{"formula": "Sc6GaN7", "sg": "R-3m", "case": "on the lattice of Sc6InN7", "xc": "GGA-PBE", "calculated bandgap energy [eV]": 0.32}
{"formula": "alpha-PbO2-type GeO2", "sg": "Pbcn", "observed": "GeO2 (rutile, P42/mnm): band gap = 4.68 eV (10 K, optical absorption)", "xc": "rSCAN", "calculated bandgap energy [eV]": 1.98}